formula & space group & functional & cell volume per atom [Å^3/atom] & experiment \\
\hline
Rb₄Np₃HfS₈ & R-3m & r2SCAN+rVV10 & 27.0 & - \\
Y₆SbAs₃Se₂ & C2/m & r2SCAN+rVV10 & 25.1 & - \\
K₂NaVBr₆ & Fm-3m & r2SCAN+U+rVV10 & 30.2 & - \\
CuTi₂S₄ & C2/m & r2SCAN meta-GGA & 16.9 & CuTi2S4 (Fd-3m): volume 17.89 Å³/atom (293 K, diffraction) \\